Computed values

At the PET-OMAD-S (machine-learned potential) level, tetragonal ordered NaBa0.5Sr0.5Sb in #115 shows a heat of formation of -0.78 eV/atom. At the PBEsol level, rhombohedral ScCd3AlO6 in #160 (at 8 GPa) shows an average volume per atom of 12.5 Å3/atom. At the r2SCAN level, rhombohedral Ga4BP4Sb in #160 shows an average volume per atom of 20.1 Å3/atom. According to evGW@r²SCAN, K2CaPbO4 in P2/m has a calculated energy gap of 3.27 eV. According to SevenNet-0 (machine-learned potential), rhombohedral SrAg2Se2 in #166 has a heat of formation of -0.81 eV/atom. According to BEEF-vdW, D022 TaNi3 has an average volume per atom of 12.5 Å3/atom. In experiments on it, the volume is 12.26 Å³/atom (diffraction). According to rVV10, monoclinic Ga2TeS4 in #12 has an average volume per atom of 24.2 Å3/atom. At the PBEsol level, tetragonal Ta5Ni2 in #139 (remark: without LO-TO splitting) shows an ω_max(Γ) of 219 cm^-1.